How well do first-principles methods describe Cs2LiAsO4 (Cmc21)?

### Volume
| source | value | notes |
|---|---|---|
| r2SCAN+rVV10 | 18.26 Å³/atom | calculated |
| HSE06 hybrid DFT | 19.15 Å³/atom | calculated |
| r2SCAN meta-GGA | 18.79 Å³/atom | calculated |
| DFT (PBE) | 19.76 Å³/atom | calculated |
| measured | 18.69 Å³/atom | diffraction |